Simulation summary

crystal & symmetry & case & method & remark & result & experimental value \\
\hline
Co7In & Fm-3m, no. 225 & - & GGA-PBEsol & - & elastic stiffness c44 114.2 GPa; maximum spin magnetic moment on a single atom 1.683 Bohr magnetons; Poisson's ratio νH in the Hill approximation 0.330; longitudinal sound velocity vl (polycrystalline) 5.584 km s⁻¹; polycrystalline transverse sound velocity 2.814 km s⁻¹; Debye temperature from elastic constants 416.1 K & - \\
SiGe & P4_322, no. 95 & under uniaxial strain of +2.4% in the [001] direction & r²SCAN & - & cell volume per atom 21.6 Å³/atom & - \\
Ba3Sr & Cmmm, no. 65 & - & HISS & - & cell volume per atom 65.4 Å³/atom & - \\
ZrMoWO8 & P3m1 & - & HSE06+D3 & - & crystallographic density Dx 4.522 g cm⁻³; mean distance to the closest neighbouring atom 1.782 Å; a-axis length 5.874 Å; average distance from Mo to its 4 nearest neighbors 1.755 Å; average distance from W to its 4 nearest neighbors 1.775 Å & - \\
GaAl3N3As & Cm & at 2 GPa & SevenNet-0 (machine-learned potential) & - & minimum optical phonon frequency ω_min at the Γ point (imaginary modes negative) 93.20 cm⁻¹ & - \\
NiW3B4 & Cm, no. 8 & - & HSE & - & enthalpy of formation -0.28 eV atom⁻¹ & - \\
ZnTiO3 & P-1, no. 2 & - & optB88-vdW & - & cell volume per atom 14.2 Å³/atom & - \\
NiAs-type PtSn & - & - & GGA-PBEsol & without LO-TO splitting & ω_max(Γ) 191 cm⁻¹ & - \\
HgBe3S3Se & R3m, no. 160 & - & B3LYP & - & calculated bandgap 2.52 eV & - \\
BaAuIn3 & I4mm, no. 107 & - & r²SCAN & - & enthalpy of formation -0.61 eV atom⁻¹ & - \\
BaAuZnIn & R3m, no. 160 & - & DFT-LDA & doubtful: it includes the strain energy of another functional's geometry & enthalpy of formation -0.41 eV atom⁻¹ & - \\
Ba2LaTaO6 & R-3, no. 148 & - & PET-OMat-S (machine-learned potential) & - & cell volume per atom 16.6 Å³/atom & - \\
Zr2Au3In2 & R-3m, no. 166 & - & GGA-PBEsol & - & elastic stiffness c33 126.9 GPa; elastic stiffness c44 18.67 GPa; Poisson's ratio νH in the Hill approximation 0.428; longitudinal sound velocity vl (polycrystalline) 3.464 km s⁻¹; polycrystalline transverse sound velocity 1.231 km s⁻¹; Debye temperature from elastic constants 150.8 K & - \\
In3Al3GaSbAs6 & Cm & - & r²SCAN & - & average distance from Ga to its 4 nearest neighbors 2.527 Å; average distance from Al to its 4 nearest neighbors 2.487 Å & - \\
Na2BaS2 & I4/mmm & - & GGA-PBEsol & - & elastic stiffness c13 20.19 GPa; elastic stiffness c33 83.81 GPa; elastic stiffness c44 8.16 GPa; longitudinal sound velocity vl (polycrystalline) 4.173 km s⁻¹; polycrystalline transverse sound velocity 2.119 km s⁻¹; Debye temperature from elastic constants 245.1 K & - \\
Fe2AlB2 & Cmmm & - & GGA-PBEsol & doubtful: it relaxed to a cell whose proportions differ from the given one's by over 8% & magnetization M 0.47 μB/atom & saturation moment per atom 0.48 μB (2 K, saturation magnetisation) \\